ZnCdTe2 (space group No. 115) by PBE (remark: without LO-TO splitting) → top optical phonon 164 cm⁻¹
CsCl-type RuSc, (111) biaxial strain, ε = +1% by LDA (remark: without LO-TO splitting) → top optical phonon 231 cm⁻¹
SrCaO4 (space group No. 97), -1.5% strain applied along the [001] axis by PBEsol (remark: without LO-TO splitting) → top optical phonon 880 cm⁻¹
SiGe (space group P63mc) by PET-OMAD-S (machine-learned potential) (remark: without LO-TO splitting) → top optical phonon 478 cm⁻¹ [lab value: Si0.5Ge0.5 (diamond-type random alloy, Fd-3m): highest zone-centre phonon = 490 cm⁻¹ (film, 300 K, Raman scattering)]
HgPbSSe (space group Pmm2) by PBE (remark: without LO-TO splitting) → top optical phonon 200 cm⁻¹
AlBaSiH (space group No. 156), (10-10) biaxial strain, ε = +3% by PET-OMAD-S+D3(BJ) (machine-learned potential) (remark: without LO-TO splitting) → top optical phonon 1220 cm⁻¹
L10 CuNi (space group P4/mmm), +2% uniaxial strain along [100] by MEAM (force field) (remark: without LO-TO splitting) → top optical phonon 275 cm⁻¹
Ba2OsGaO6 (space group Fm-3m) by PBEsol (remark: not the ground state; without LO-TO splitting) → top optical phonon 765 cm⁻¹